{"formula": "CaSrSi", "sg": "#189", "xc": "r2SCAN meta-GGA", "volume per atom [Å3/atom]": 30.3, "expt.": "CaSrSi (Pnma): volume = 30.63 Å³/atom (diffraction)"}
{"formula": "Ca2B5O9Cl·H2O", "sg": "#9", "xc": "r2SCAN meta-GGA", "calculated E_gap [eV]": 6.09}
{"formula": "SnPtSr", "sg": "#189", "xc": "r2SCAN meta-GGA", "Sr-site Vzz [×10²¹ V/m²]": -4.06, "(Vxx − Vyy)/Vzz at the Sr site": 0.57, "magnitude of the Sr quadrupole coupling constant [MHz]": 29.9, "maximum strontium nuclear quadrupole resonance (NQR) frequency [MHz]": 4.86, "Sn-site Vzz [×10²¹ V/m²]": 7.83, "(Vxx − Vyy)/Vzz at the Sn site": 0.78}
{"formula": "Rb5ClF4", "sg": "C2/m", "xc": "r²SCAN+rVV10", "⟨q_Bader⟩(Rb) [e]": 0.87, "⟨q_Bader⟩(Cl) [e]": -0.83, "⟨q_Bader⟩(F) [e]": -0.88}
{"formula": "Y8Se", "sg": "P-62m", "xc": "r2SCAN meta-GGA", "single-crystal elastic constant C11 [GPa]": 69.4, "single-crystal elastic constant C12 [GPa]": 31.4, "single-crystal elastic constant C13 [GPa]": 29.6, "single-crystal elastic constant C33 [GPa]": 83.9, "single-crystal elastic constant C44 [GPa]": 35.1}
{"formula": "WCaSrBaO6", "sg": "#16", "xc": "r2SCAN meta-GGA", "hole effective mass along the b axis [m₀]": 3.0, "hole effective mass along the a axis [m₀]": 3.2, "hole effective mass along [001] [m₀]": 6.0}
{"formula": "PuY3Rb4O8", "sg": "#166", "xc": "r2SCAN meta-GGA", "spontaneous magnetization [T]": 0.21}
{"formula": "PbNaCsO3", "sg": "#63", "xc": "r2SCAN meta-GGA", "electron effective mass along the c axis [m₀]": 0.34, "electron effective mass along the a axis [m₀]": 0.46, "me* along b [m₀]": 0.51}
{"formula": "Fe2CoRh", "sg": "P4/mmm", "xc": "r2SCAN meta-GGA", "spectral reflectance R(λ) at 450 nm [%]": 55, "spectral reflectance R(λ) at 550 nm [%]": 52, "spectral reflectance R(λ) at 633 nm [%]": 50, "spectral reflectance R(λ) at 650 nm [%]": 50}
{"formula": "PuAc3K4Te8", "sg": "#166", "xc": "r²SCAN+rVV10", "average Bader volume of K [Å3]": 22.8, "average Bader volume of Ac [Å3]": 27.6, "average Bader volume of Pu [Å3]": 24.3, "average Bader volume of Te [Å3]": 54.7}
{"formula": "Cs3Ca2PuO6", "sg": "C2/m", "xc": "r²SCAN shifted to the HSE06 gap", "long-wavelength index of refraction": 1.90, "high-frequency dielectric constant ε∞": 3.60, "RI at 589 nm": 1.93, "static electronic birefringence": 0.036, "Δn at 589 nm": 0.035, "νd": 31}
{"formula": "Pd5YSi", "sg": "#123", "xc": "r2SCAN meta-GGA", "Re(ε) at 633 nm": 9.1, "imaginary part of the dielectric constant at a wavelength of 633 nm": 25}